Calculated properties

Formula	Space group	Case	Functional	Atomic volume [A^3/atom]	observed
tetragonal LaRu₂GeSi	I4mm	+0.75% biaxial strain in the (001) plane	PBEsol	18	-
rhombohedral Mg₆S₅Te	R3	-	WC	25	-
cubic TiBiO₃	Pm3̄m	-	r2SCAN	12	-
rhombohedral Zn₃Hg₂STe₄	R3m	-	PBEsol	29	-
Al4AsSb3	I-42m	-	optB88-vdW	28	-
rhombohedral SrZnSSe	R3m	-	HSE06	23	-
orthorhombic Ti₂Br₅Cl	Amm2	-	rVV10	27	-
tetragonal Ti₂Pt₂In	P4/mbm	-	PET-OMat-S (machine-learned potential)	17	-
rhombohedral NaUN₄	R3̄m	-	r2SCAN	13	-
FeCo2Ni	P4/mmm	-	PBEsol	11	-
rhombohedral PdCu	R3̄m	-	SCAN	13	PdCu (Pm-3m): volume = 13.34 Å³/atom (diffraction)
orthorhombic Pd₇Cu	Fmmm	-	HSE12s	15	-
tetragonal Cr₂Mn₃Al	P4/mmm	at 7.5 GPa	PBEsol	11	-
rhombohedral LaRhH₆	R3̄m	-	vdW-DF3-opt1	9	-
Cd5ZnSe5Te	P3	-	PET-OMat-S (machine-learned potential)	30	-
rhombohedral TiHfN₂	R3̄m	at 6 GPa	TM	10	-
monoclinic LaZnSi₂	P2₁/m	+1.5% uniaxial strain along [100]	BEEF-vdW	20	-
rock-salt yttrium monocarbide	-	-	r2SCAN	16	-
monoclinic Cu₄PbSiS₄Se₂	Cm	-2.4% biaxial strain in the (001) plane	r2SCAN	20	-
monoclinic Cd₂HgS₂Te	Cm	-	Stillinger-Weber (force field)	28	-
tetragonal Ba₃ZnAs₂O	P4/mmm	at 0.5 GPa	PET-MAD-S 1.6 (machine-learned potential)	33	-
orthorhombic ScAl₃N₄	Amm2	Amm2 order	HSE06	11	-
cubic BeZn₃Se₄	P4̄3m	-	r2SCAN	21	-
RhPdIn2	P4/mmm	started as P4/mmm (form 1)	LDA	16	-